CsOsF6 (R-3): calculated and measured properties

Lattice constant a
- measured: 7.85 Å (powder XRD)
- calculated, HSE: 8.123 Å

Lattice constant c
- measured: 8.12 Å (powder XRD)
- calculated, HSE: 8.267 Å